DFT results

At the GW (G₀W₀@PBE) level, ordered Si0.5Ge0.5 [No. 156] (-2% [0001] uniaxial strain) shows a calculated electronic band gap of 0.65 eV. In the lab, Si0.5Ge0.5 (alloy, amorphous) shows an optical gap of 1.45 eV (film, hydrogenated a-Si,Ge:H, about 50 at.% Ge, glow discharge, Tauc plot).
According to PBE, an isolated sheet of Mn2VSbTe5 (ε_biax = +1% in plane) has a calculated electronic band gap of 0.00 eV.
At the revPBE+D3(BJ) level, ordered Cs0.5Rb0.5I4 [No. 7] shows a calculated electronic band gap of 1.72 eV.
At the LDA level, ordered Al0.5In0.5N [No. 166] (+2.25% [0001] uniaxial strain) shows a calculated electronic band gap of 1.79 eV. In experiments on Al0.5In0.5N (alloy, wurtzite, P63mc), the optical gap is 2.56 eV (film, sputtered on sapphire, degenerate n-type 10^20-10^21 cm-3, Burstein-Moss shifted).
According to HSE06, cubic BaTiO3 [No. 221] has a calculated electronic band gap of 3.00 eV. As measured, it has a band gap of 3.41 eV (thermal gap from high-temperature equilibrium conductivity (above 600 C), conductivity minimum vs PO2).
According to HSE06@PBE, CaPbHf2O6 [No. 123] has a calculated electronic band gap of 4.44 eV.
At the PBE0 level, ordered Na0.5Li0.5CuSe [No. 71] shows a calculated electronic band gap of 2.59 eV.
According to HSE06, ordered In0.5Ga0.25Al0.25P [No. 25] has a calculated electronic band gap of 2.25 eV. Experimentally, In0.5Ga0.25Al0.25P (alloy, F-43m) has a band gap of 2.25 eV (disordered alloy, at direct-indirect crossover composition).
According to GW (G₀W₀@PBE), BaPbTi2O6 [P4/mmm] has a calculated electronic band gap of 3.05 eV.
According to HSE06@PBE, monoclinic HfO2 has a calculated electronic band gap of 5.89 eV. Measurements on it find a band gap of 5.8 eV (monoclinic).
At the TPSS level, IrNi3Si8 [P4/mmm] shows a calculated electronic band gap of 0.00 eV.
According to HSE06@PBE, LuGaO3 [No. 194] ([0001]–[11-20] shear strain: +0.75%) has a calculated electronic band gap of 4.02 eV.
At the PBE0@PBE level, ordered W0.5Mo0.5SSe [No. 156] (under 1 GPa pressure) shows a calculated electronic band gap of 1.75 eV. In experiments on W0.5Mo0.5SSe (alloy, P63/mmc), the optical gap is 1.74 eV (nanostructure, UV-Vis absorbance).
At the r2SCAN+D4 level, antifluorite Mg2C (-1.2% [001] uniaxial strain) shows a calculated electronic band gap of 1.05 eV.
According to HSE06@PBE, WGeO4 [No. 52] (ε_biax = -1% in the (010) plane) has a calculated electronic band gap of 2.17 eV.
At the revTPSS level, CaCuOTe [No. 63] shows a calculated electronic band gap of 0.00 eV.